DFT results

According to DFT-r2SCAN, Lu₃Al₅O₁₂ (#230) has a volume of 11 Å³ per atom.

At the DFT-r2SCAN level, Al31Si (Pm-3m) (no spin) shows a volume of 16 Å³ per atom.

According to r2SCAN+rVV10, LaRuAl₄Ge₂ (#123) has a volume of 19 Å³ per atom.

At the DFT-r2SCAN level, VCo (#221) shows a volume of 12 Å³ per atom.

At the r2SCAN+rVV10 level, K₂Se₂ (#189) shows a volume of 34 Å³ per atom.

At the r2SCANh level, Mg32SnSi15 (Im-3m) shows a volume of 21 Å³ per atom.

At the r2SCAN+rVV10 level, ordered CdTe₀.₈S₀.₂ (#82) shows a volume of 32 Å³ per atom.

According to DFT-r2SCAN, CuCd₂GaS₄ (#8) has a volume of 22 Å³ per atom.

At the DFT-r2SCAN level, Ca₃LaMn₂O₈ (#38) shows a volume of 12 Å³ per atom.

At the r2SCAN+rVV10 level, Ag₂CdSnSe₃S (#8) shows a volume of 27 Å³ per atom.

At the r2SCAN+rVV10 level, Mg₃InN (#221) shows a volume of 16 Å³ per atom.

At the DFT-r2SCAN level, Sc₁₅MoC₈ (#156) shows a volume of 17 Å³ per atom.

According to DFT-r2SCAN, NdNiP2 (Pnma) has a volume of 18 Å³ per atom.

At the r2SCAN+rVV10 level, Zr₃TiO (#221) shows a volume of 18 Å³ per atom.

At the DFT-r2SCAN level, NbIr (P4/mmm) shows a volume of 16 Å³ per atom. Measurements on it find a volume of 15.67 Å³/atom (diffraction).

At the r2SCAN+rVV10 level, La₄In₂O (#139) shows a volume of 30 Å³ per atom.

At the DFT-r2SCAN level, Ca₅CdO₆ (#12) shows a volume of 14 Å³ per atom.

According to r2SCAN+rVV10, Cu₂HgSnTe₃S (#8) has a volume of 27 Å³ per atom.

According to r2SCAN+rVV10, Y₂ScN₃ (#164) has a volume of 13 Å³ per atom.

At the DFT-HSE06 level, TiO(SO4) (Pnma) shows a volume of 14 Å³ per atom. In the lab, it shows a volume of 12.95 Å³/atom (298 K, diffraction).

According to r2SCAN+rVV10, BeCdSn₂As₄ (#121) has a volume of 25 Å³ per atom.

According to r2SCAN+rVV10, CrB-type VB (#63) has a volume of 9 Å³ per atom. As measured, it has a volume of 9.43 Å³/atom (diffraction).

According to DFT-r2SCAN, TbDy₂Pd (#62) has a volume of 28 Å³ per atom.

At the DFT-r2SCAN level, Co₂Pd₄As₃ (#38) shows a volume of 14 Å³ per atom.